DFT results

ordered Zr<sub>0.25</sub>Ti<sub>1.75</sub>N (Cm); DFT-PBEsol; density of states within about 0.4 eV of the Fermi level: 0.517 states/eV per atom
AlGa<sub>2</sub>N<sub>3</sub> (P3m1); DFT-PBEsol; calculated band gap: 2.34 eV; vs experimental value: AlGa2N3 (alloy, P63mc): band gap 4.09 eV (film, photoluminescence peak)